cubic perovskite SnCsCl₃ by DD-r2SCANH with spin-orbit coupling → calculated band gap 1.1 eV [lab value: optical gap 2.83 eV (at room temperature, by diffuse reflectance, on a powder)]
GeSO₇Te (space group P3) by r2SCAN+rVV10 → ΔEf -1.4 eV atom⁻¹
TiCrOBr₇ (space group Fmm2) by GGA-PBE → calculated Eg (direct) 0.75 eV
Ni₂Te (space group P4/nmm) by GGA-PBE → atomic volume 15 Å³/atom